First-principles data

When PbCd2SeTe2 (Cm) (+1.5% uniaxial strain along [010], other dimensions held) is calculated with r2SCAN, the E_strained − E_unstrained is 1.266 meV per atom and the σ (uniaxial, tension positive) is 0.737 GPa. When Ti2Cr2C3 (C2/m) is calculated with PBEsol, the lowest q = 0 optical phonon frequency ν_opt (minus sign if imaginary) is 217.3 cm⁻¹. We ran MS1 on NbNi3 (Pm-3n) and found that its ΔHf is -0.20 eV atom⁻¹. Experiment gives NbNi3 (δ) a formation enthalpy of -130 kJ/mol, or -0.33 eV/atom. We ran PBEsol0 on GaAl3AsSb3 (R3m) and found that its calculated smallest valence-to-conduction band gap at the same k-point is 1.490 eV. When CoPt (Pmma) is calculated with PBEsol (remark: not the ground state), the atomic volume is 12.9 Å³/atom. Experimentally, CoPt (P4/mmm) has a volume of 13.34 Å³/atom (diffraction). When LaN2 (I4/mmm) is calculated with HSE06, the calculated band gap Eg is 0.00 eV. We ran r2SCAN on AgCuIn2Te4 (I-42m) (remark: doubtful: the gap is so narrow that the bands may be inverted) and found that its hole effective mass mh* harmonically averaged over directions is 0.093 m₀. When Zr3Ga (Pm-3m) (on the lattice of Zr3Sn) is calculated with HISS, the calculated band gap Eg is 0.00 eV. When TaCuCo4 (F-43m) is calculated with PET-OMat-S (machine-learned potential), the atomic volume is 12.0 Å³/atom. When MoP (P-6m2) (ε_biax = +1.5% in the (0001) plane, all other strains zero) is calculated with PBEsol, the electron-phonon resistivity at 300 K is 11.2 μΩ·cm. When SrMg2As2 (C2/m) is calculated with PET-OMAD-S (machine-learned potential), the Hill-averaged shear modulus GH is 35.38 GPa, the Hill Young's modulus EH is 85.05 GPa, the maximum phonon frequency at Γ (simulation cell) is 306.1 cm⁻¹, the νH is 0.202, the longitudinal sound speed in the polycrystalline material is 4.948 km s⁻¹ and the vt (polycrystal) is 3.024 km s⁻¹. We ran MACE-MPA-0 (machine-learned potential) on EuVNiAs2 (I-4m2) (remark: doubtful: it relaxed to a cell whose proportions differ from the given one's by over 8%) and found that its Hill-averaged shear modulus GH is 21.39 GPa, its Hill Young's modulus EH is 57.85 GPa, its C11 is 110.9 GPa, its C12 is 70.37 GPa, its C13 is 52.30 GPa and its C33 is 61.77 GPa. We ran PBEsol on CaPdGe (P6_3/mmc) and found that its atomic volume is 20.1 Å³/atom. We ran HSE06 on YRuCu (Imma) and found that its electronic DOS in a window of about ±0.2 eV centered on the Fermi energy is 0.457 states/eV per atom. When GaAs (-1% (110) biaxial strain) is calculated with HSE06, the calculated band gap Eg is 1.46 eV. Measurements on unstrained GaAs (F-43m) find a band gap of 1.42 eV (300 K, bulk). We ran GFN1-xTB (tight binding) on Ge3C (P3m1) (-2.4% biaxial strain in the (10-10) plane, other dimensions held) and found that its electronic DOS in a window of about ±0.2 eV centered on the Fermi energy is 0.130 states/eV per atom, its E_strained − E_unstrained is 16.00 meV per atom and its average of the two in-plane principal stresses (tension taken as positive) is -6.086 GPa. We ran MACE-MPA-0 (machine-learned potential) on MgMn3Se3Te (P3m1) (remark: not the ground state) and found that its incompressibility is 43 GPa. We ran r2SCAN on Cu2HgSnSe2Te2 (Fmm2) (under uniaxial strain of +1% in the [010] direction, other dimensions fixed) (remark: without LO-TO splitting) and found that its maximum zone-center phonon frequency (no LO-TO splitting) is 204 cm⁻¹. We ran r2SCAN on TaW5 (Cmmm) and found that its maximum distance from W to its first-shell neighbors is 2.771 angstrom. We ran HSE06 on Bi2SbS (R-3m) and found that its electronic DOS in a window of about ±0.2 eV centered on the Fermi energy is 0.515 states/eV per atom and its average vF is 9.719 10⁵ m/s. We ran PET-OMat-S (machine-learned potential) on LiInSb (P-3m1) and found that its Hill-averaged shear modulus GH is 16.28 GPa, its Hill Young's modulus EH is 41.30 GPa, its C11 is 54.67 GPa, its C12 is 15.27 GPa, its C13 is 17.96 GPa and its C33 is 56.34 GPa. When Ga2SbN2As (P3m1) (constrained to the Ga2AlN2As lattice) is calculated with HSE06, the calculated band gap Eg is 0.00 eV. We ran PBEsol on CdHgS2 (Pmc2_1) and found that its ΔHf is -0.42 eV atom⁻¹. When W2MoS6 (Cm) is calculated with rVV10, the lowest q = 0 optical phonon frequency ν_opt (minus sign if imaginary) is 104.8 cm⁻¹.